compound, symmetry, case, expt., method, remark, result
RuCuGa, "P4/nmm, no. 129", -, -, MS-B86bl, -, ΔE_f -0.14 eV per atom
Ba₂CaWO₆, "C2/m, no. 12", "+2% uniaxial strain along [001], other dimensions held", -, DFT (LDA), -, "E(ε) − E(0) 3.715 meV atom⁻¹; uniaxial stress (+ tensile, − compressive) 4.468 GPa"
ordered In₀.₄Ga₀.₄Al₀.₂As, "I4̄m2, no. 119", +0.8% biaxial strain in the (001) plane, -, DFT-PBEsol, -, calculated minimum direct energy gap 0.222 eV
LaI₃, "Cmcm, no. 63", -, -, optB86b-vdW, -, cell volume per atom 38.5 A^3/atom
BeZnTe₂, "R3m, no. 160", -, -, DFT-HSE06, -, calculated minimum direct energy gap 2.971 eV
ordered Zr₀.₅Ti₀.₅N, "P6̄, no. 174", -, -, DFT-r2SCAN, -, density 5.876 g/cm^3; average nearest-neighbor distance 2.101 Å; cell length a 5.282 Å; cell length c 5.863 Å; mean first-shell distance at the Ti site 2.116 Å
ScInCdAl, Pmmm, -, -, DFT-HSE06, -, Debye temperature from elastic constants 341.9 K
TaNbCSe₂, "P3m1, no. 156", -, -, BEEF-vdW, without LO-TO splitting, highest optical phonon frequency at Γ 567 cm-1
CsCaCO₃F, "P6̄m2, no. 187", -, -, DFT-HSE06, -, calculated band gap 6.12 eV
Mg2BeZn3Te6, P3m1, -, -, DFT-r2SCAN, -, ΔE_f -0.67 eV per atom
NbV₃C₄, "Pmmm, no. 47", -, -, vdW-DF2, -, DOS within ~0.2 eV of E_F 0.600 states/eV per atom
LaScO3, P21/m, -, LaScO3 (Pnma): band gap 6.0 eV (onset of optical conductivity), DFT-HSE06, -, calculated band gap 5.34 eV